{"formula": "wurtzite SnC", "sg": "P6_3mc", "xc": "optB88-vdW", "average volume per atom [Å^3/atom]": 17.0}
{"formula": "CdTe", "sg": "P6_3mc", "xc": "DFT-LDA", "average volume per atom [Å^3/atom]": 33.2, "experimental value": "CdTe (F-43m): volume = 34.01 Å³/atom (diffraction)"}
{"formula": "ScInO2Se", "sg": "P2/m", "case": "P = 20 GPa", "xc": "GGA-PBEsol", "average volume per atom [Å^3/atom]": 14.1}
{"formula": "tiemannite (HgSe)", "xc": "GGA-PBEsol", "average volume per atom [Å^3/atom]": 29.0, "experimental value": "volume = 28.07 Å³/atom (diffraction)"}